Simulation summary

We ran rSCAN on NbMn4In in F-43m and found that its density of states within about 0.2 eV of the Fermi level is 0.669 states/eV per atom, its spin polarisation near the Fermi level is 0.56 % and its largest spin moment on one atom is 3.778 μB. When Cs2PtI2Br2 in Pmm2 is calculated with LAK (remark: doubtful), the hole mass (harmonic mean over directions) is 3.613 m_e. In experiments on SnS2 (P-3m1), the smallest direct gap is 2.88 eV (optical measurement). We ran optB88-vdW on 4H-tin disulfide and found that its computed smallest direct gap is 1.139 eV. When Cu5Zr in #216 is calculated with r2SCAN, the energy of formation is -0.14 eV/atom. We ran PET-MAD-S 1.6 (machine-learned potential) on Cu2LaSrSb2 in #164 and found that its shear modulus (Hill average) is 35.52 GPa, its Young's modulus (Hill average) is 88.53 GPa, its elastic constant C11 is 121.6 GPa, its elastic constant C12 is 43.39 GPa, its elastic constant C13 is 34.75 GPa and its elastic constant C33 is 73.21 GPa. When Fe2LiIO6 in #146 (in the unit cell of LiNi2IO6) is calculated with HSE06 (remark: without LO-TO splitting), the top optical phonon is 737 cm-1. We ran LDA on GaRuMg in #107 and found that its density of states within about 0.2 eV of the Fermi level is 0.492 states/eV per atom and its mean Fermi velocity is 4.118 10⁵ m/s. When Sn2CdAs2 in #166 (shear strain of +4.5% between the [11-20] and [1-100] directions) is calculated with LAK, the computed band gap is 0.00 eV. In experiments on RhNbSi (Pnma), the volume is 14.48 Å³/atom (diffraction). When RhNbSi in #216 is calculated with PBEsol, the volume is 16.6 Å³/atom. When MnCd2O3 in #186 is calculated with PBEsol (remark: not the ground state), the volume is 14.9 Å³/atom. We ran MACE-MPA-0 (machine-learned potential) on MgCa2O3 in #71 and found that its energy of formation is -2.92 eV/atom. When L12 Pd3Ti is calculated with r2SCAN, the density of states within about 0.4 eV of the Fermi level is 0.815 states/eV per atom. We ran r2SCAN on ordered Cd0.4Hg0.4Zn0.2S in #119 (-1% (001) biaxial strain) and found that its lowest optical phonon at the zone centre (negative if imaginary) is 23.14 cm⁻¹. We ran PBEsol on Sn2Te5 in #12 and found that its volume is 33.1 Å³/atom. When Ti7Au in P4/mmm is calculated with PBEsol (remark: without LO-TO splitting), the top optical phonon is 244 cm-1. We ran r2SCAN on ordered Ta0.5Nb0.5C in #59 and found that its volume is 11.2 Å³/atom.